Calculated properties

TaRuBa2O6 (space group Fm-3m, cubic) / PET-OMat-S (machine-learned potential) / bulk modulus: 162 GPa
AlCuPt2 (space group P4/mmm, tetragonal) / PBEsol (remark: without LO-TO splitting) / top optical phonon: 263 cm⁻¹
Nb3Sb (space group Pm-3n), at 4 GPa / PET-OMAD-S (machine-learned potential) / longitudinal speed of sound in a polycrystal: 5.658 km/s / transverse speed of sound in a polycrystal: 3.080 km/s / elastic Debye temperature: 393.5 K [observed: Nb3Sb (Pm-3n) at ambient pressure: Debye temperature 345 K (by calorimetry)]
InGaS2Te (space group Cc) / r2SCAN / density: 4.324 g/cm³ / mean distance to the nearest neighbour: 2.364 Å / lattice constant a: 11.98 Å / lattice constant b: 7.426 Å / lattice constant c: 7.577 Å / β of the conventional cell: 121.0 °
TiCuGaAl (space group Pmmm) / PBEsol / energy of formation: -0.4 eV per atom
BaZnO2 (space group P3121), -1% uniaxial strain along [1-100] / rigid-ion Morse (force field) / volume: 17 Å³ per atom [observed: unstrained BaZnO2 (P3121): volume 17.00 Å³/atom (diffraction)]
Sn2SeS3 (space group R-3m, rhombohedral) / r2SCAN / lowest optical phonon at the zone centre (negative if imaginary): 59.67 cm⁻¹
Ca2RbO6At (space group R-3, rhombohedral) / LDA (remark: doubtful) / hole mass (harmonic mean over directions): 3.838 m_e
Ta2AlScO8 (space group Imm2, orthorhombic) / MS2 (remark: doubtful: it includes the strain energy of another functional's geometry) / energy of formation: -3.0 eV per atom
FeAuO2 (space group R-3m, rhombohedral) / RPA@r2SCAN / energy of formation: -1.0 eV per atom
MgScRh (space group I4mm) / PBEsol / volume: 18 Å³ per atom
TlCs2Cl3 (space group Immm, orthorhombic) / LDA (remark: without LO-TO splitting) / top optical phonon: 148 cm⁻¹
LiLu2RuO6 (space group P21/c), -2.4% uniaxial strain along [010] / HSE06 / largest spin moment on one atom: 1.841 μB / energy relative to the unstrained cell: 3.466 meV/atom / uniaxial stress, positive in tension: -4.238 GPa
rock-salt VC (space group Fm-3m) / BEEF-vdW / volume: 9 Å³ per atom [observed: volume 9.14 Å³/atom (diffraction)]
In2GeTe (space group I-42d, tetragonal), (001) plane strained biaxially by +1.6% / r2SCAN (remark: without LO-TO splitting) / top optical phonon: 236 cm⁻¹
4H-tin disulfide / PET-OMAD-S+D3(BJ) (machine-learned potential) / mean lattice thermal conductivity at 300 K: 10.03 W/(m K) / lattice thermal conductivity across the c axis at 300 K: 13.95 W/(m K) / lattice thermal conductivity along the c axis at 300 K: 2.196 W/(m K) / mean lattice thermal conductivity at 300 K with a single isotope of each element: 10.31 W/(m K) [observed: SnS2 (P-3m1): thermal conductivity 3.45 W/(m K) (nanostructure, 16 nm, in the basal plane, 295 K, microfabricated thermoelectric measurement platform)]
In2Y2BN5 (space group R-3m, rhombohedral) / HSE06 / lowest optical phonon at the zone centre (negative if imaginary): -547.1 cm⁻¹
HfS2 (space group R-3m), at 1 GPa / HSE06+D3 / calculated band gap: 1.7 eV [observed: HfS2 (phase not stated) at ambient pressure: band gap 1.96 eV (single crystal, 298 K, indirect, E perpendicular to c, optical transmission)]
Be4HgSSe4 (space group R3m, rhombohedral) / r2SCAN (remark: without LO-TO splitting) / top optical phonon: 616 cm⁻¹
SrCaZnBiAs (space group Cmc21) / PET-OMat-S (machine-learned potential) / volume: 29 Å³ per atom
Y4Se3S (space group Pm-3m, cubic) / PET-OMAD-S (machine-learned potential) / longitudinal speed of sound in a polycrystal: 4.611 km/s / transverse speed of sound in a polycrystal: 2.277 km/s / elastic Debye temperature: 270.5 K
PNO (space group Cc) / PBEsol / volume: 13 Å³ per atom
FeV3Nb2 (space group R-3m, rhombohedral), (0001) plane strained biaxially by -3% / r2SCAN (remark: without LO-TO splitting) / top optical phonon: 421 cm⁻¹
AlGa2B2N5 (space group R3m, rhombohedral) / HSE06 / energy of formation: -0.7 eV per atom
Mg3HgS2Se2 (space group Pmm2, orthorhombic) / r2SCAN / energy of formation: -1.2 eV per atom
SnLi2K2Te4 (space group Fmm2, orthorhombic), (001) plane strained biaxially by +2.4% / PBEsol (remark: doubtful) / static permittivity: 11
BiAlNaH (space group P63mc, hexagonal) / PBEsol / elastic constant C13: 11.11 GPa / elastic constant C33: 30.15 GPa / elastic constant C44: 12.17 GPa / Poisson's ratio (Hill average): 0.239 / longitudinal speed of sound in a polycrystal: 3.175 km/s / transverse speed of sound in a polycrystal: 1.860 km/s
cesium dichloroiodide (space group P63/mmc, hexagonal) / HSE06 / calculated band gap: 3.6 eV
Zn3Ag2 (space group P-3m1, trigonal) / r2SCAN+SOC / density of states within about 0.2 eV of the Fermi level: 0.338 states/eV per atom
SnZnBa2 (space group Fm-3m, cubic) / PBEsol+D3(BJ) / lowest optical phonon at the zone centre (negative if imaginary): 81.09 cm⁻¹
Rb2TeS2 (space group Cmc21, orthorhombic), (001) plane strained biaxially by +2% / PET-OMAD-S+D3(BJ) (machine-learned potential) / volume: 29 Å³ per atom
SnIr3Ti3Li3Si2 (space group Imm2, orthorhombic) / PBEsol (remark: doubtful) / mean electronic relative permittivity: 18.93 / long-wavelength refractive index (mean over directions): 4.351